Computed values

monoclinic Ag$_7$InSe$_4$ (C2/m)
functional: RPBE+D3
theoretical band gap: 0.00 eV

orthorhombic magnesium germanium nitride (Pna2$_1$), -2% equibiaxial strain in (001)
functional: PBE+D3(BJ)
theoretical band gap: 2.81 eV
experimental value: MgGeN2 (Pna21): band gap = 4.28 eV (film, optical transmittance)

cubic GaO$_2$Tl (Fd$\bar{3}$m), at p = 5 GPa
functional: PBEsol
theoretical band gap: 2.24 eV

orthorhombic GeS$_2$Sn (Pmn2$_1$), sheared by +4.5% between the [001] and [010] axes
functional: GW (G0W0 from PBE)
theoretical band gap: 0.98 eV

Sr3ZrHfTiO9 (Amm2), at 10 GPa
functional: PBEsol
theoretical band gap: 2.67 eV

indium(III) phosphide, +1% biaxial strain in (001), no Poisson relaxation
functional: GW (G0W0 from PBE)
theoretical band gap: 0.74 eV
experimental value: unstrained InP (sphalerite, F-43m): band gap = 1.3 eV

cubic Ca$_3$GeS (Pm$\bar{3}$m)
functional: WC
theoretical band gap: 0.00 eV

tetragonal AgHgNaO$_2$ (I4mm), at p = 2.5 GPa
functional: PBE
theoretical band gap: 0.00 eV

orthorhombic Si$_5$Sn$_3$ (Cmm2)
functional: SCAN
remark: doubtful: so small a gap may close between the k-points
theoretical band gap: 0.03 eV

orthorhombic O$_5$RbTa$_2$ (Cmmm)
functional: r2SCAN
remark: doubtful: a missing or small moment may come from starting with too little spin, or none
theoretical band gap: 0.00 eV

AlC$_3$Nb$_4$ MAX phase, -2.25% equibiaxial strain in (11$\bar{2}$0)
functional: PBE
theoretical band gap: 0.00 eV
experimental value: unstrained AlC3Nb4 (Ti4AlN3 type, P63/mmc): band gap = 0 eV (metallic, no gap)

orthorhombic In$_4$SSe$_2$Te (Fmm2), -3% biaxial strain in (001), no Poisson relaxation
functional: r2SCAN
theoretical band gap: 0.00 eV